Q: What does r2SCAN+D3(BJ) give for a neutral Hf monovacancy (VHf) (site 1 of 2) in Hf2Zr2NbS10 in P3m1 (pure-element reservoirs, 45-atom supercell)?
A: The defect formation enthalpy ΔHf is 7.95 eV.

Task: estimate the GGA-PBEsol result for a neutral Ta vacancy (site 2 of 5) in Ta5Nb3C4 in Cm (36-atom cell, from the pure elements).
Answer: defect formation enthalpy ΔHf 5.40 eV

Q: What does optPBE-vdW give for Ga at the In position (GaIn) in BaAu2InBi in I-4m2 (site fraction 1/5)?
A: The near-Fermi-level density of states (DOS, window half-width ≈ 0.4 eV) is 0.507 states/eV per atom.

Q: What does HSE06 give for a Re-on-Sn substitution in Sr$_2$SnO$_4$ in P4$_2$/ncm, no. 138 (1 in every 4 substituted)?
A: The calculated energy gap between occupied and unoccupied states is 2.300 eV, the net magnetic moment of the simulation cell (spin only) is 3 μ_B and the maximum local spin moment is 1.729 μ_B.

Task: estimate the WC result for Ca at the Na position (CaNa) (site 1 of 3) in Na2ZrSe3 in C2/m (site fraction 1/12) (remark: doubtful: it includes the strain energy of another functional's geometry).
Answer: ΔE_sub -1.24 eV

Task: estimate the HSE06 result for Ti2In5 in P4/mbm.
Answer: near-Fermi-level density of states (DOS, window half-width ≈ 0.4 eV) 0.490 states/eV per atom

Task: estimate the HISS result for a (010) film of CdGeN2 (about 14 Å thick (on the ordered crystal's own axes), with Zn for the outermost Cd).
Answer: calculated direct band gap 2.988 eV

Q: What does GGA-PBEsol give for Al at the As position (AlAs) in Zr3CAs in Cmcm (site fraction 1/6)?
A: The near-Fermi-level density of states (DOS, window half-width ≈ 0.4 eV) is 0.526 states/eV per atom.

Q: What does HSE06 give for Sb at the Se position (SbSe) (site 2 of 4) in AgBSe2 in P1 (site fraction 1/16)?
A: The calculated widest band gap in the vicinity of the Fermi level is 1.044 eV, the calculated energy gap between occupied and unoccupied states is 1.044 eV and the net magnetic moment of the simulation cell (spin only) is 1 μ_B.

Q: What does GGA-PBEsol give for a (101)-oriented CsSrBi surface in P4/nmm (9.6 Å thick film)?
A: The surface formation energy is 0.30 J m⁻².

Q: What does MGGAC give for a (001)-oriented PdSbF6 surface in Fm-3m (4.2 Å thick film)?
A: The near-Fermi-level density of states (DOS, window half-width ≈ 0.2 eV) is 0.419 states/eV per atom.

Q: What does GGA-PBEsol give for BaSrZrTaO6 in F-43m?
A: The bulk modulus is 179 GPa.

Task: estimate the r2SCAN+SOC result for a (110)-oriented Sc2W2C3 surface in C2/m (9.1 Å thick film).
Answer: calculated E_gap 0.00 eV

Q: What does r²SCAN give for the (10-10) surface of MgHf2Pt4Zn in R-3m (5.2 Å film)?
A: The workfunction is 4.13 eV.

Q: What does GFN1-xTB (tight binding) give for Al4PAs2Sb in I-4?
A: The c44 is 36.29 GPa, the maximum zone-centre vibrational frequency of the computational cell is 400.4 cm-1, the Voigt-Reuss-Hill Poisson ratio ν_VRH is 0.326, the Vickers hardness predicted by an empirical model is 4.170 GPa, the longitudinal wave velocity of the polycrystalline aggregate is 5.292 km s⁻¹ and the polycrystalline transverse sound velocity is 2.690 km s⁻¹.

Task: estimate the LDA result for Hf2VSe6 in R-3.
Answer: E_f -1.12 eV per atom

Q: What does GGA-PBEsol give for a (110)-oriented Ti2VSn surface in P4/mmm (7.0 Å thick film)?
A: The near-Fermi-level density of states (DOS, window half-width ≈ 0.2 eV) is 1.309 states/eV per atom.

Q: What does HSE06 give for a (11-20) slab of Rb2K2BeAs2 (around 8 Å in thickness, indices relative to the ordered structure's axes, outermost Be exchanged for Fe)?
A: The ionization energy is 2.89 eV.

Q: What does r2SCAN+D3(BJ) give for a neutral In interstitial in In2GaAlAs4 in I-42m (40-atom cell, from the pure elements) (remark: doubtful: it includes the strain energy of another functional's geometry)?
A: The defect formation enthalpy ΔHf is 2.64 eV.

Task: estimate the r²SCAN result for a (100)-oriented YPd3Au4 surface in Immm (5.9 Å thick film).
Answer: near-Fermi-level density of states (DOS, window half-width ≈ 0.2 eV) 0.427 states/eV per atom

Task: estimate the r2SCAN+rVV10 result for W substituting for Ni (site 1 of 2) in BaNi4O8 in R-3m (25% W).
Answer: net magnetic moment of the simulation cell (spin only) 4 μ_B and maximum local spin moment 1.144 μ_B

Task: estimate the HSEsol result for the (100) surface of KAgSe in P4/nmm (17.8 Å film).
Answer: calculated E_gap 1.28 eV

Q: What does HSE06 give for the (11-20) surface of RbAlSbH in R3m (13.1 Å film)?
A: The electron affinity χ is 2.34 eV.

Q: What does GGA-PBEsol give for Mg2Ga2Al3 in C2/m?
A: The bulk modulus is 63 GPa.

Q: What does r²SCAN give for the (110) surface of Hf2ZrC3 in I4/mmm (9.3 Å film)?
A: The workfunction is 3.96 eV.

Q: What does r²SCAN give for Ba2SrAlO in P4/mmm (remark: doubtful: the cell and its end members may not have kept one structure)?
A: The mixing energy relative to Ba3AlO and Sr3AlO in the Pm-3m structure is 8.509 meV atom⁻¹.

Q: What does r²SCAN give for a (100)-oriented SrMgPt2Sn surface in I-4m2 (6.5 Å thick film)?
A: The mean nearest-neighbour distance is 2.748 Å, the vertical distance between the film's topmost and bottommost nuclei is 4.468 Å and the shortest interatomic distance d_min is 2.600 Å.

Q: What does PET-OMat-S (machine-learned potential) give for Fe13SnGe2 in P4/mmm?
A: The G_VRH is 54.86 GPa, the Young's modulus E in the Hill approximation is 143.7 GPa, the maximum zone-centre vibrational frequency of the computational cell is 300.2 cm-1, the mixing energy relative to Fe13Ge3 and Fe13Sn3 in the Pm-3m structure is 9.805 meV atom⁻¹ and the Voigt-Reuss-Hill Poisson ratio ν_VRH is 0.309.

Task: estimate the LDA result for a (11-20)-oriented ordered Ta0.5Nb0.5W2 surface in P-3m1 (9.0 Å thick film).
Answer: calculated E_gap 0.00 eV

Q: What does HSE06 give for YScIrZn in F-43m (remark: doubtful: it includes the strain energy of another functional's geometry)?
A: The E_f is -0.71 eV per atom.

Task: estimate the HSE06 result for a (11-20)-oriented RbHgTlCl6 surface in P312 (10.2 Å thick film).
Answer: calculated direct band gap 3.424 eV

Q: What does MS-PBEl give for Ga2AlN3 in P-4m2?
A: The calculated widest band gap in the vicinity of the Fermi level is 2.548 eV and the calculated energy gap between occupied and unoccupied states is 2.548 eV.
Experiment gives Ga2AlN3 (alloy, P63mc) a band gap of 4.09 eV (film, photoluminescence peak).